First-principles data

Calculations on RbPd₂ (space group Fd-3m, no. 227) with r2SCAN+rVV10 yield an atomic volume of 20.7 A^3/atom.
Calculations on CaLuAu2 (space group Fm-3m) with r²SCAN yield a density ρ of 11.42 g/cc, a decomposition energy ΔEd (compound minus competing phases) of 62 meV/atom, an E_coh of 4.15 eV atom⁻¹ and a DOS at the Fermi level of 0.62 per eV per atom.
With r²SCAN, we obtain for CsTlF₂ (space group P2₁/m, no. 11) a total magnetic moment per atom of 0.00 μ_B/atom.
Calculations on ErAlB₄ (space group Cmmm, no. 65) with r²SCAN (remark: 4f moments left out) yield a total magnetic moment per atom of 0.00 μ_B/atom.
Calculations on Co₃Se₈ (space group R-3, no. 148) with r²SCAN yield a maximum on-site magnetic moment of 0.51 μB, a magnetization of 0.06 T, an abs(P(EF)) of 100 % and a min(E_non-FM) − EFM of 8 meV per magnetic atom.
Calculations on cubic perovskite CsSnCl₃ with HSE yield a calculated Eg (direct) of 1.14 eV. When it is measured, the band gap is 2.83 eV (cubic perovskite, powder, 300 K, UV-visible diffuse reflectance).
Calculations on La₂CeO₄S (space group R-3m, no. 166) with r2SCAN+U yield an atomic volume of 17.4 A^3/atom.
Calculations on a neutral O vacancy defect (Vac_O) in CuCrO₄ (space group Cmcm, no. 63) (O-rich) with r2SCAN+U yield a formation enthalpy of 2.36 eV.